EuBiGeO6 (No. 149) by r²SCAN+rVV10 => enthalpy of formation -1.9 eV/atom
RbFePdF6 (No. 166) by r²SCAN+U => largest atomic magnetic moment 4.01 μ_B, saturation magnetisation μ_0M_s 0.00 T, energy of the lowest non-ferromagnetic order relative to the ferromagnetic state -73 meV per magnetic atom
LiV4O8 (No. 1) by r²SCAN+U => enthalpy of formation -2.4 eV/atom
Sc3AlO3N2 (No. 156) by r2SCAN => density ρ 4.06 g/cc, cohesive energy (E_coh) 6.68 eV/atom
YMnCu (No. 12) by r2SCAN => magnetic moment per atom 0.0 μB per atom
W8B6C5 (No. 166) by r2SCAN => shear modulus 276.6 GPa, elastic modulus 663 GPa
CuGaO3 (No. 148) by r2SCAN => magnetic moment per atom 0.0 μB per atom
RePSe (No. 14) by r2SCAN => density ρ 9.83 g/cc, decomposition energy ΔEd (compound minus competing phases) 129 meV atom⁻¹, cohesive energy (E_coh) 4.81 eV/atom, DOS(EF) 0.04 per eV per atom
Fe4PSe3 (No. 99) by r²SCAN+rVV10 => density ρ 5.06 g/cc, cohesive energy (E_coh) 4.18 eV/atom, DOS(EF) 0.456 per eV per atom
CsMn2CuSb2 (No. 107) by r²SCAN+rVV10 => enthalpy of formation -0.3 eV/atom
CeSc4Al5 (No. 166) by r2SCAN => density ρ 3.70 g/cc, decomposition energy ΔEd (compound minus competing phases) 39 meV atom⁻¹, cohesive energy (E_coh) 4.22 eV/atom, DOS(EF) 0.38 per eV per atom
Lu6FeSb2 (P-62m) by PBE => cell volume per atom 25 Å^3/atom; vs expt.: volume 24.87 Å³/atom (diffraction)
Zr5Sn4 (No. 193) by r2SCAN => −ΔE_rxn for F2 uptake 9.57 eV per molecule, F2 mass uptake (step 1) 24.5 %
ZnWN2 (No. 194) by r2SCAN => enthalpy of formation -0.4 eV/atom
K3In7Cl10 (P1) by r²SCAN+rVV10 => magnetic moment per atom 0.0 μB per atom
Rb2CuNiCl6 (No. 65) by r²SCAN+rVV10 => cell volume per atom 23 Å^3/atom
NiRhF7 (P-1) by r²SCAN+U => magnetic moment per atom 0.0 μB per atom
Mg2Zr6Pt (No. 189) by r2SCAN => enthalpy of formation -0.2 eV/atom
NaAgTe (Pnma) by HSE06 => calculated Eg 1.2 eV
Cs3LiSi5 (P4mm) by r2SCAN => enthalpy of formation 0.0 eV/atom
MnBr2 (manganese(II) bromide) (No. 164) by r²SCAN+U+rVV10 => density ρ 4.42 g/cc, decomposition energy ΔEd (compound minus competing phases) -332 meV atom⁻¹; vs expt.: density 4.385 g/cm³ (298 K, specific gravity 25/4 C)
NaNi(SO4)F (No. 15) by r2SCAN => enthalpy of formation -1.8 eV/atom
BaYCuSe3 (No. 63) by r²SCAN+rVV10 => density ρ 5.73 g/cc, decomposition energy ΔEd (compound minus competing phases) -60 meV atom⁻¹, cohesive energy (E_coh) 4.99 eV/atom
Rb3LaBi2 (No. 72) by r²SCAN+rVV10 => magnetic moment per atom 0.0 μB per atom